Calculated properties

crystal & space group & case & measured & functional & remark & result \\
\hline
antimony trisulfide & R$\bar{3}$m & - & Sb2S3 (stibnite, Pnma): density = 4.63 g/cm³ (specific gravity of mineral) & PBE+D3(BJ) & - & a-axis length 3.880 Å; c lattice constant 27.16 Å; density 4.779 g/cc; average nearest-neighbor distance 2.705 Å; average spacing between adjacent layers 9.055 Å \\
rocksalt zirconium nitride & Fm$\bar{3}$m & - & a = 4.575 Å, density = 7.349 g/cm³ (NaCl type, X-ray density) & r2SCAN meta-GGA & - & a-axis length 4.586 Å; density 7.246 g/cc; average nearest-neighbor distance 2.293 Å; minimum distance between any two atoms 2.293 Å \\
RuCuAl$_4$ & P4/mmm & substitutional zinc impurity at the aluminum site (ZnAl), 12.5% Zn doping & - & r2SCAN meta-GGA & - & a-axis length 4.273 Å; c lattice constant 5.389 Å; ⟨d$_{NN}$⟩ (dopant site, 10-fold coordination) 2.762 Å; volume change per atom -0.317 % \\
SbO & Pm-3m & - & - & DFT (PBEsol) & - & a-axis length 4.621 Å; density 6.955 g/cc; average nearest-neighbor distance 2.310 Å; avg. distance from Sb to its 4 NNs 2.310 Å \\
WIrO$_4$ & Cmmm & - & - & DFT (PBEsol) & - & a-axis length 6.541 Å; b 6.688 Å; c lattice constant 3.015 Å; density 11.08 g/cc; average nearest-neighbor distance 1.970 Å; minimum distance between any two atoms 1.929 Å \\
rutile titanium dioxide & - & - & a = 4.584, c = 2.953 Å (rutile) & DFT (PBE) & - & a-axis length 4.647 Å; c lattice constant 2.968 Å \\
Al$_2$Cu & C2/m & - & Al2Cu (θ, I4/mcm): density = 4.36 g/cm³ & DFT (PBE) & - & a-axis length 13.89 Å; b 2.807 Å; c lattice constant 4.741 Å; density 4.439 g/cc; average nearest-neighbor distance 2.629 Å; interaxial angle β in the conventional cell 107.9 deg \\
YSc$_4$N$_5$ & Immm & substitutional lead impurity at the scandium site (PbSc) (site 2 of 2), sublattice concentration 1/12 & - & DFT (PBE) & - & a-axis length 3.270 Å; b 4.645 Å; c lattice constant 16.42 Å; ⟨d$_{NN}$⟩ (dopant site, 6-fold coordination) 2.484 Å; volume change per atom 2.597 % \\
ZrMo$_2$N$_3$ & P6$_3$22 & - & - & DFT-LDA & - & a-axis length 5.013 Å; c lattice constant 5.705 Å; density 8.697 g/cc; average nearest-neighbor distance 2.182 Å; minimum distance between any two atoms 2.167 Å \\
In$_2$Al$_3$P$_4$As & Imm2 & substitutional silicon impurity at the phosphorus site (SiP) (next to 2 Al and 2 In), 25% Si doping & - & DFT (PBEsol) & - & a-axis length 3.915 Å; b 20.39 Å; c lattice constant 5.806 Å; ⟨d$_{NN}$⟩ (dopant site, 4-fold coordination) 2.560 Å; volume change per atom 1.992 % \\
rocksalt lanthanum arsenide & Fm$\bar{3}$m & - & a = 6.137 Å (NaCl type) & DFT (PBE) & - & a-axis length 6.194 Å \\
Sn$_3$SiO$_8$ & R$\bar{3}$ & substitutional chlorine impurity at the oxygen site (ClO) (next to 3 Sn), sublattice concentration 1/16 & - & DFT (PBE) & - & a-axis length 7.345 Å; c lattice constant 8.987 Å; ⟨d$_{NN}$⟩ (dopant site, 3-fold coordination) 2.461 Å; volume change per atom 11.96 % \\
CdMgTe$_2$ & P3m1 & substitutional phosphorus impurity at the tellurium site (PTe) (next to 3 Cd and 1 Mg), 1-in-18 doping, with +1.6% equibiaxial strain parallel to (0001) & - & DFT (PBEsol) & - & a-axis length 4.649 Å; c lattice constant 7.274 Å; ⟨d$_{NN}$⟩ (dopant site, 4-fold coordination) 2.519 Å; volume change per atom -1.178 % \\
TiMoC & P3m1 & - & - & DFT (PBEsol) & - & a-axis length 2.988 Å; c lattice constant 4.777 Å; density 7.008 g/cc; average nearest-neighbor distance 2.101 Å; minimum distance between any two atoms 2.097 Å \\
CdZnO$_2$ & R3m & - & - & DFT (PBE) & - & a-axis length 3.428 Å; c lattice constant 17.23 Å \\
orthorhombic ReW₂TaSe₈ & Pmm2 & Cr-on-W substitution (Cr_W) (site 1 of 2), 1 out of 4 & - & PBE+D3(BJ) & - & a-axis length 3.324 Å; b 12.47 Å; c lattice constant 5.711 Å; ⟨d$_{NN}$⟩ (dopant site, 6-fold coordination) 2.479 Å; volume change per atom -0.440 % \\
Nb$_3$AlCN$_3$ & Pmm2 & substitutional boron impurity at the carbon site (BC), sublattice concentration 1/4 & - & r2SCAN meta-GGA & - & a-axis length 3.075 Å; b 4.374 Å; c lattice constant 6.233 Å; ⟨d$_{NN}$⟩ (dopant site, 6-fold coordination) 2.196 Å; volume change per atom 0.869 % \\
SnSi$_5$C$_4$Ge$_2$ & P3m1 & substitutional phosphorus impurity at the germanium site (PGe) (3-fold site), 25% P doping & - & DFT (PBEsol) & - & a-axis length 3.317 Å; c lattice constant 17.92 Å; ⟨d$_{NN}$⟩ (dopant site, 3-fold coordination) 2.210 Å; volume change per atom 0.731 % \\
rocksalt strontium sulfide & - & - & a = 6.02 Å (298 K), density = 3.643 g/cm³ & DFT (PBE) & - & a-axis length 6.062 Å; density 3.569 g/cc; average nearest-neighbor distance 3.031 Å; avg. distance from S to its 6 NNs 3.031 Å \\
Si$_4$GeSn$_3$ & Cm & substitutional arsenic impurity at the germanium site (AsGe), sublattice concentration 1/4 & - & DFT (PBE) & - & a-axis length 8.398 Å; b 8.452 Å; c lattice constant 5.944 Å; ⟨d$_{NN}$⟩ (dopant site, 4-fold coordination) 2.575 Å; volume change per atom 0.402 % \\
chalcopyrite AgInSe2 & I-42d & Mg substituting for Ag, 1 in 8 & - & r2SCAN meta-GGA & - & a-axis length 6.138 Å; c lattice constant 12.03 Å; ⟨d$_{NN}$⟩ (dopant site, 4-fold coordination) 2.613 Å; volume change per atom 0.842 % \\
scacchite (manganese(II) chloride) & R$\bar{3}$m & - & a = 3.686 Å (CdCl2 type), density = 2.98 g/cm³ (scacchite, specific gravity) & rev-vdW-DF2 & not the ground state & a-axis length 3.661 Å; c lattice constant 17.39 Å; density 3.106 g/cc; average nearest-neighbor distance 2.530 Å; average spacing between adjacent layers 5.795 Å \\
corundum-type rhodium(III) oxide & - & - & a = 5.108, c = 13.81 Å (powder), density = 8.2 g/cm³ (hexagonal, 298 K) & DFT (PBE) & - & a-axis length 5.184 Å; c lattice constant 14.04 Å; density 7.737 g/cc; average nearest-neighbor distance 2.053 Å; minimum distance between any two atoms 2.053 Å \\
InGaN$_2$ & P3m1 & - & - & DFT (PBEsol) & - & a-axis length 3.356 Å; c lattice constant 5.503 Å; density 6.577 g/cc; average nearest-neighbor distance 1.994 Å; minimum distance between any two atoms 1.924 Å \\
hexagonal tungsten disilicide & - & - & a = 4.614, c = 6.414 Å (CrSi2 type, hexagonal, 300 K), density = 10.12 g/cm³ (CrSi2 type (C40), X-ray density) & DFT (PBEsol) & - & a-axis length 4.582 Å; c lattice constant 6.611 Å; density 9.946 g/cc; average nearest-neighbor distance 2.564 Å; minimum distance between any two atoms 2.559 Å \\
tetragonal RuHfSr₂O₆ & I4/m & K-on-Sr substitution (K_Sr), 1 out of 6 & - & DFT (PBEsol) & - & a-axis length 5.626 Å; c lattice constant 8.022 Å; ⟨d$_{NN}$⟩ (dopant site, 12-fold coordination) 2.865 Å; volume change per atom 0.055 % \\
cubic Laves phase dysprosium dialuminide & - & substitutional mercury impurity at the aluminum site (HgAl), 25% Hg doping & - & DFT (PBE) & - & a-axis length 8.019 Å; ⟨d$_{NN}$⟩ (dopant site, 6-fold coordination) 2.844 Å; volume change per atom 6.533 % \\
TiCuAl$_4$ & I4/mmm & substitutional germanium impurity at the aluminum site (GeAl), 25% Ge doping & - & DFT (PBEsol) & - & a-axis length 6.220 Å; c lattice constant 5.540 Å; ⟨d$_{NN}$⟩ (dopant site, 6-fold coordination) 2.639 Å; volume change per atom -2.517 % \\
NiZnSn$_2$ & P$\bar{3}$m1 & - & - & DFT (PBE) & - & a-axis length 4.241 Å; c lattice constant 5.073 Å; density 7.597 g/cc; average nearest-neighbor distance 2.600 Å; minimum distance between any two atoms 2.536 Å \\
L12 AuAg$_3$ & Pm$\bar{3}$m & substitutional zinc impurity at the gold site (ZnAu), sublattice concentration 1/8 & - & r2SCAN meta-GGA & - & a-axis length 4.103 Å; ⟨d$_{NN}$⟩ (dopant site, 12-fold coordination) 2.875 Å; volume change per atom -0.474 % \\
TiTaSi$_4$ & F222 & - & - & r2SCAN meta-GGA & - & a-axis length 4.787 Å; b 8.299 Å; c lattice constant 8.588 Å \\
TaSiC$_2$ & P6$_3$mc & substitutional antimony impurity at the tantalum site (SbTa), 12.5% Sb doping & - & DFT (PBEsol) & - & a-axis length 3.212 Å; c lattice constant 11.02 Å; ⟨d$_{NN}$⟩ (dopant site, 4-fold coordination) 2.130 Å; volume change per atom 0.902 % \\